pyrite PdSe₂ was studied in GGA-PBEsol, where its atomic volume equals 19 Å3/atom. Experimentally, PdSe2 (Pbca) has a volume of 21.20 Å³/atom (diffraction).
Within PET-OMat-S (machine-learned potential), intermetallic ScHfCu₂ in P4/mmm is found to have an atomic volume of 17 Å3/atom.